Task: estimate the r²SCAN result for Al8 Co3 Cu2 (space group Cmmm).
Answer: cell length a 8.011 Å, lattice parameter b 11.37 Å and lattice parameter c 4.024 Å

Task: estimate the r²SCAN result for Al1 Ru2 Sc3 (space group P4/mmm).
Answer: cell length a 3.272 Å, lattice parameter c 9.779 Å, density ρ 5.774 g/cc, nearest-neighbor distance averaged over all atoms 2.778 Å and mean separation ⟨d⟩ between scandium and its 13 closest neighbors 2.981 Å

Q: What does HSE give for Te-site S (STe) (next to 2 Cd and 2 Hg) in Cd5 Hg3 Te8 (space group P4̄) (S doping level: 12.5%)?
A: The cell length a is 6.483 Å, the lattice parameter c is 12.95 Å, the mean dopant-site bond length (CN = 4) is 2.614 Å and the relative change in volume per atom is -3.768 %.

Q: What does r²SCAN give for Ti-site Au (AuTi) in Pd2 Ti1 (space group I4/mmm) (Au doping level: 11.1%)?
A: The cell length a is 3.250 Å, the lattice parameter c is 8.668 Å, the mean dopant-site bond length (CN = 14) is 2.911 Å and the relative change in volume per atom is 0.265 %.

Q: What does r²SCAN give for Pt2 Ti1 Zn2 (space group C2/m)?
A: The cell length a is 8.415 Å, the lattice parameter b is 3.886 Å, the lattice parameter c is 6.115 Å, the density ρ is 12.90 g/cc, the nearest-neighbor distance averaged over all atoms is 2.615 Å and the interaxial angle β in the conventional cell is 132.9 degrees.

Q: What does r²SCAN give for Ni-site Al (AlNi) in Ca1 Cu4 Ni2 (space group I4/mmm) (1 of 8 replaced)?
A: The cell length a is 6.260 Å, the lattice parameter c is 4.805 Å, the mean dopant-site bond length (CN = 10) is 2.564 Å and the relative change in volume per atom is 1.301 %.

Q: What does r²SCAN give for In-site Mg (MgIn) (next to 3 P and 1 Sb) in Al3 In3 P5 Sb1 (space group Pm) (1 of 6 replaced)?
A: The cell length a is 5.831 Å, the lattice parameter b is 3.989 Å, the lattice parameter c is 12.37 Å, the mean dopant-site bond length (CN = 4) is 2.569 Å and the relative change in volume per atom is -0.890 %.

Task: estimate the r²SCAN result for Nb3Co4Ge4 (space group Immm).
Answer: cell length a 3.765 Å, lattice parameter b 6.473 Å, lattice parameter c 12.43 Å, density ρ 8.827 g/cc, nearest-neighbor distance averaged over all atoms 2.421 Å and mean separation ⟨d⟩ between niobium and its 6 closest neighbors 2.731 Å

Task: estimate the r²SCAN result for Ga-site Si (SiGa) in Ga1 La3 (space group P6₃/mmc) (1 of 6 replaced).
Answer: cell length a 7.212 Å, lattice parameter c 5.303 Å, mean dopant-site bond length (CN = 12) 3.355 Å and relative change in volume per atom -0.548 %

Q: What does HSE give for 8H-zinc sulfide?
A: The cell length a is 3.836 Å and the lattice parameter c is 25.07 Å.
Measurements on it find a = 3.82, c = 24.96 Å (8H).

Q: What does r²SCAN give for Ni-site Cu (CuNi) in Al4 Co1 Ni2 (space group R3̄m) (1 of 8 replaced)?
A: The cell length a is 4.014 Å, the lattice parameter c is 19.42 Å, the mean dopant-site bond length (CN = 11) is 2.571 Å and the relative change in volume per atom is 0.669 %.

Q: What does r²SCAN give for Cu1 Hf6 Te2 (space group P6̄2m)?
A: The cell length a is 7.550 Å, the lattice parameter c is 3.762 Å, the density ρ is 12.42 g/cc, the nearest-neighbor distance averaged over all atoms is 2.801 Å and the mean separation ⟨d⟩ between hafnium and its 11 closest neighbors is 3.099 Å.

Q: What does HSE give for a two-dimensional crystal of Hf1 Se4 Ti1?
A: The cell length a is 3.655 Å, the lattice parameter b is 6.331 Å, the nearest-neighbor distance averaged over all atoms is 2.581 Å, the thickness between the outermost atoms is 3.103 Å and the mean separation ⟨d⟩ between hafnium and its 6 closest neighbors is 2.646 Å.

Task: estimate the r²SCAN result for As-site P (PAs) in chalcopyrite zinc tin arsenide (1 of 16 replaced).
Answer: cell length a 5.857 Å, lattice parameter c 11.71 Å, mean dopant-site bond length (CN = 4) 2.469 Å and relative change in volume per atom -0.699 %

Q: What does r²SCAN give for La-site Ba (BaLa) in lanthanum chromite (space group R3̄c) (1 of 8 replaced)?
A: The cell length a is 5.524 Å, the lattice parameter c is 13.34 Å, the mean dopant-site bond length (CN = 9) is 2.765 Å and the relative change in volume per atom is 0.108 %.

Q: What does r²SCAN give for K3 Ni1 O2 (space group P4₁2₁2)?
A: The cell length a is 6.024 Å and the lattice parameter c is 13.74 Å.
In the lab, it shows a = 6.036, c = 14.052 Å (X-ray powder diffraction).

Task: estimate the r²SCAN result for B-site Si (SiB) in magnesium boron nitride (space group P4/mmm) (1 of 8 replaced).
Answer: cell length a 3.088 Å, lattice parameter c 7.860 Å, mean dopant-site bond length (CN = 2) 1.650 Å and relative change in volume per atom 0.427 %

Task: estimate the r²SCAN result for Au1 Cu2 Zn1 (space group Pmm2).
Answer: cell length a 2.767 Å, lattice parameter b 3.554 Å and lattice parameter c 5.518 Å

Task: estimate the r²SCAN result for Pd substituting for Ni (11-fold site) in Ni2Sn (space group P63/mmc) (1 in 24).
Answer: cell length a 4.264 Å, lattice parameter c 5.244 Å, mean dopant-site bond length (CN = 11) 2.725 Å and relative change in volume per atom 1.255 %

Q: What does GGA-PBEsol give for Co substituting for Ru in Ba3SrRu2O9 (space group P-3m1) (1 in 6) (remark: doubtful)?
A: The cell length a is 5.780 Å, the lattice parameter c is 7.334 Å, the mean dopant-site bond length (CN = 6) is 1.922 Å and the relative change in volume per atom is 0.225 %.

Q: What does r²SCAN give for Al2 As1 Cu1 Se2 (space group I4̄m2)?
A: The cell length a is 3.954 Å and the lattice parameter c is 16.91 Å.

Q: What does r²SCAN give for Cd5HgSSe5 (space group R3)?
A: The cell length a is 7.471 Å and the lattice parameter c is 21.12 Å.

Task: estimate the r²SCAN result for Bi substituting for In (site 1 of 2) in bixbyite In2O3 (space group Ia-3) (1 in 16).
Answer: cell length a 10.22 Å, mean dopant-site bond length (CN = 6) 2.333 Å and relative change in volume per atom 1.769 %

Task: estimate the r²SCAN result for Ag-site Cd (CdAg) (next to 6 Ag and 6 Pt) in Ag3 Pt2 (space group R3̄m) (1 of 21 replaced).
Answer: cell length a 2.814 Å, lattice parameter c 35.50 Å, mean dopant-site bond length (CN = 12) 2.842 Å and relative change in volume per atom 0.288 %